delafossite copper(I) aluminate (space group R-3m, rhombohedral)
functional: GGA-PBE
remark: doubtful
hole conductivity effective mass (directional harmonic mean): 2.331 mₑ
observed: hole mass 0.6 m_e (delafossite 3R, single crystal, in the basal plane, 300 K, ARPES)

ordered Sc$_{0.5}$In$_{0.5}$N (space group R-3m, rhombohedral), -1% (0001) biaxial strain
functional: GGA-PBEsol
energy relative to the unstrained structure: 3.538 meV atom⁻¹
direction-averaged in-plane stress σ$_{ip}$ (positive for tension): -4.576 GPa